{"formula": "WNbO4", "sg": "P21/c", "xc": "DFT (PBE)", "average distance d_avg from W to the 6 nearest atoms [Å]": 2.037}
{"formula": "AlInPSb", "sg": "R3m", "xc": "DFT (PBE)", "unit-cell parameter a [Å]": 4.314, "cell parameter along the c axis [Å]": 21.00, "ρ [g/cm3]": 4.334, "mean NN distance [Å]": 2.510, "average distance d_avg from P to the 4 nearest atoms [Å]": 2.562}
{"formula": "HfO2", "sg": "P42/nmc", "case": "(100) surface, 5.3 Å film", "xc": "DFT (PBE)", "ionization potential (IP) [eV]": 4.41}
{"formula": "ilmenite-type KSbO3", "case": "point defect Mo_Sb, 1 in 8", "xc": "DFT (PBE)", "calculated max. energy gap near EF [eV]": 2.044, "calculated energy gap between occupied and unoccupied states [eV]": 0.367}
{"formula": "Cd2HgF6", "sg": "Immm", "xc": "HSE06@PBE", "calculated Eg^dir [eV]": 4.006}
{"formula": "CsCl-type CsI", "sg": "Pm-3m", "case": "(110) surface, 12.7 Å film", "xc": "HSE06 hybrid DFT", "calculated band-gap energy [eV]": 4.42, "lab value": "bulk CsI (Pm-3m): band gap 6.2 eV"}
{"formula": "1T-HfS2", "case": "two-dimensional crystal, 5 layers", "xc": "PBE+D3(BJ)", "E_vac − E_CBM [eV]": 5.24}
{"formula": "Sc4AlInN6", "sg": "Pmmn", "case": "(010) surface, 9.4 Å film", "xc": "optB88-vdW", "calculated band-gap energy [eV]": 1.12}
{"formula": "In4O3Te3", "sg": "Cm", "case": "(010) surface, 4.2 Å film", "xc": "r2SCAN meta-GGA", "remark": "doubtful: it includes the strain energy of another functional's geometry", "surface energy σ [J/m^2]": 0.29}
{"formula": "NiPd2CoGe4", "sg": "Pm", "case": "point defect Ga_Ge (site 1 of 4), 25% Ga", "xc": "r2SCAN meta-GGA", "N(E) within ~0.4 eV of EF [states/eV per atom]": 0.361}
{"formula": "NbTaC", "sg": "Cm", "case": "point defect P_C (site 2 of 2), 16.7% P", "xc": "r2SCAN meta-GGA", "N(E) within ~0.4 eV of EF [states/eV per atom]": 0.367}
{"formula": "SnSiGe2", "sg": "P-4m2", "case": "Sb substituting for Ge, 6.25% Sb", "xc": "DFT (PBEsol)", "calculated energy gap between occupied and unoccupied states [eV]": 0.000}
{"formula": "SnTaSe4", "sg": "P2/m", "case": "two-dimensional crystal, 4 layers", "xc": "DFT-LDA", "density of states at the Fermi energy [states/eV per atom]": 0.479}
{"formula": "tetragonal SnO", "xc": "DFT-LDA", "formation energy [eV per atom]": -1.39, "lab value": "formation enthalpy -285.8 kJ/mol (298 K)"}
{"formula": "ZnCd2Cl6", "sg": "C2/m", "case": "two-dimensional crystal, 2 layers", "xc": "PBE+D3(BJ)", "cleavage energy Ecl [J/m^2]": 0.20}
{"formula": "Zn5CdO6", "sg": "P3m1", "case": "point defect V_Zn^{0} (site 3 of 5), 36-atom cell, from the pure elements", "xc": "DFT (PBE)", "ΔEf [eV]": 5.45}